{"compound": "In5NAs3Sb", "space_group": "R3m", "method": "DFT (PBEsol)", "remark": "without LO-TO splitting", "highest optical phonon frequency at Γ [1/cm]": 494}
{"compound": "triclinic CsGeSe3", "space_group": "P-1, #2", "system": "on the lattice of CsSnSe3", "method": "r2SCAN meta-GGA", "remark": "without LO-TO splitting", "highest optical phonon frequency at Γ [1/cm]": 313}
{"compound": "tetragonal ZnBeTe2", "space_group": "I-42d, #122", "method": "DFT (PBEsol)", "remark": "without LO-TO splitting", "highest optical phonon frequency at Γ [1/cm]": 478}
{"compound": "Ga5As4Sb", "space_group": "I-4m2", "method": "PET-OMAD-S (machine-learned potential)", "remark": "without LO-TO splitting", "highest optical phonon frequency at Γ [1/cm]": 260}
{"compound": "Ti4IrZn3", "space_group": "P4/mmm", "method": "DFT (PBEsol)", "remark": "without LO-TO splitting", "highest optical phonon frequency at Γ [1/cm]": 299}
{"compound": "27R-SiC", "system": "-3% uniaxial strain along [1-100]", "method": "MEAM (force field)", "remark": "without LO-TO splitting", "highest optical phonon frequency at Γ [1/cm]": 1207, "expt.": "unstrained SiC (3-layer polytype, F-43m): highest zone-centre phonon = 795 cm⁻¹ (Raman)"}
{"compound": "monoclinic HfKO3", "space_group": "C2/m, #12", "method": "MACE-MPA-0 (machine-learned potential)", "remark": "without LO-TO splitting", "highest optical phonon frequency at Γ [1/cm]": 978}
{"compound": "tetragonal Bi2O2Se", "space_group": "I4/mmm, #139", "method": "SevenNet-0 (machine-learned potential)", "remark": "without LO-TO splitting", "highest optical phonon frequency at Γ [1/cm]": 396}
{"compound": "tetragonal Al3Cu3NbTa", "space_group": "P4mm, #99", "system": "-3% biaxial strain in the (001) plane", "method": "PET-OMAD-S (machine-learned potential)", "remark": "without LO-TO splitting", "highest optical phonon frequency at Γ [1/cm]": 383}
{"compound": "tetragonal ZnRuTi2", "space_group": "P4/mmm, #123", "system": "+1% uniaxial strain along [001]", "method": "HSE06 hybrid DFT", "remark": "without LO-TO splitting", "highest optical phonon frequency at Γ [1/cm]": 313}
{"compound": "YMgAl4", "space_group": "F-43m", "method": "HSE06 hybrid DFT", "remark": "without LO-TO splitting", "highest optical phonon frequency at Γ [1/cm]": 394}
{"compound": "RuCuZn2", "space_group": "P4/mmm", "method": "DFT (PBEsol)", "remark": "without LO-TO splitting", "highest optical phonon frequency at Γ [1/cm]": 268}
{"compound": "Se2S", "space_group": "C2", "method": "HSE06+D3", "remark": "without LO-TO splitting", "highest optical phonon frequency at Γ [1/cm]": 373}
{"compound": "rhombohedral Zn2CaTeO6", "space_group": "R3, #146", "method": "r2SCAN+D3(BJ)", "remark": "without LO-TO splitting", "highest optical phonon frequency at Γ [1/cm]": 725}
{"compound": "orthorhombic Ru2V", "space_group": "Immm, #71", "method": "DFT (PBEsol)", "remark": "without LO-TO splitting", "highest optical phonon frequency at Γ [1/cm]": 237}
{"compound": "orthorhombic Ni5Co", "space_group": "Cmmm, #65", "method": "PET-OMat-S (machine-learned potential)", "remark": "without LO-TO splitting", "highest optical phonon frequency at Γ [1/cm]": 283}
{"compound": "V4NiPd", "space_group": "Cmmm", "system": "-1.5% biaxial strain in the (001) plane", "method": "DFT (PBEsol)", "remark": "without LO-TO splitting", "highest optical phonon frequency at Γ [1/cm]": 317}
{"compound": "SrCd", "space_group": "Pm-3m", "method": "PET-OMAD-S (machine-learned potential)", "remark": "without LO-TO splitting", "highest optical phonon frequency at Γ [1/cm]": 108}
{"compound": "hexagonal Al3Ni2IrY3", "space_group": "P-62m, #189", "method": "DFT (PBEsol)", "remark": "without LO-TO splitting", "highest optical phonon frequency at Γ [1/cm]": 330}
{"compound": "orthorhombic La2Mg", "space_group": "Cmcm, #63", "system": "+1% biaxial strain in the (001) plane, other dimensions held", "method": "r2SCAN meta-GGA", "remark": "without LO-TO splitting", "highest optical phonon frequency at Γ [1/cm]": 195}
{"compound": "tetragonal InMn2CuS4", "space_group": "I-42m, #121", "method": "DFT (PBEsol)", "remark": "without LO-TO splitting", "highest optical phonon frequency at Γ [1/cm]": 333}
{"compound": "rhombohedral ordered MgS0.5Se0.5", "space_group": "R-3m, #166", "system": "+1% biaxial strain in the (0001) plane", "method": "r2SCAN meta-GGA", "remark": "without LO-TO splitting", "highest optical phonon frequency at Γ [1/cm]": 345}
{"compound": "cubic SnZnCa", "space_group": "F-43m, #216", "method": "HSE12", "remark": "without LO-TO splitting", "highest optical phonon frequency at Γ [1/cm]": 205}
{"compound": "hexagonal Sr3BPO3", "space_group": "P63/mmc, #194", "method": "DFT (PBEsol)", "remark": "without LO-TO splitting", "highest optical phonon frequency at Γ [1/cm]": 1243}
{"compound": "orthorhombic AuV5", "space_group": "Cmmm, #65", "method": "DFT (PBEsol)", "remark": "without LO-TO splitting", "highest optical phonon frequency at Γ [1/cm]": 293}
{"compound": "rhombohedral Cd4RbP2As", "space_group": "R-3m, #166", "system": "+1.5% biaxial strain in the (0001) plane", "method": "r2SCAN meta-GGA", "remark": "without LO-TO splitting", "highest optical phonon frequency at Γ [1/cm]": 276}
{"compound": "In4P3As", "space_group": "P-43m", "method": "DFT (PBEsol)", "remark": "without LO-TO splitting", "highest optical phonon frequency at Γ [1/cm]": 310}
{"compound": "triclinic KB3S5", "space_group": "P1, #1", "system": "-2.4% uniaxial strain along [010]", "method": "DFT (PBEsol)", "remark": "without LO-TO splitting", "highest optical phonon frequency at Γ [1/cm]": 969}
{"compound": "Ca2SnGeSe4", "space_group": "P2/m", "method": "SevenNet-l3i5 (machine-learned potential)", "remark": "without LO-TO splitting", "highest optical phonon frequency at Γ [1/cm]": 191}
{"compound": "orthorhombic Bi2Mg4AsPO12", "space_group": "Amm2, #38", "system": "at 6 GPa", "method": "r2SCAN meta-GGA", "remark": "without LO-TO splitting", "highest optical phonon frequency at Γ [1/cm]": 1138}
{"compound": "Ta3Nb", "space_group": "Fm-3m", "method": "rev-vdW-DF2", "remark": "without LO-TO splitting", "highest optical phonon frequency at Γ [1/cm]": 187}
{"compound": "tetragonal IrCeSi3", "space_group": "I4mm, #107", "method": "SevenNet-0 (machine-learned potential)", "remark": "without LO-TO splitting", "highest optical phonon frequency at Γ [1/cm]": 377}